quartz-type GeO2 by HSE06 => strongest Raman line above 50 cm⁻¹ in HSE06 431 cm⁻¹, scattering efficiency of the strongest Raman line above 50 cm⁻¹ in HSE06 192.5 10⁻⁹ per cm and steradian, scattering efficiency of all the Raman lines above 50 cm⁻¹, longitudinal ones aside, in HSE06 281.5 10⁻⁹ per cm and steradian, share of the strongest Raman line in the spectrum's area, in HSE06 68 %, highest vibration at Γ, without the longitudinal shift, in HSE06 971 cm⁻¹ [observed: highest zone-centre phonon = 960 cm⁻¹ (Raman)]
KH2S3 in P1, #1 by a learned potential, harmonic, on a structure that the potential relaxed and DFT didn't => lowest optical phonon at Γ (negative if imaginary) by a learned potential 56 cm⁻¹, highest phonon at Γ without the LO shift by a learned potential 2659 cm⁻¹, lowest phonon among the waves that double the cell (negative if imaginary) by a learned potential 11 cm⁻¹, most imaginary phonon (negative, or 0 if there is none) by a learned potential 0 cm⁻¹, top of the phonon spectrum by a learned potential 2660 cm⁻¹, mean phonon frequency by a learned potential 508 cm⁻¹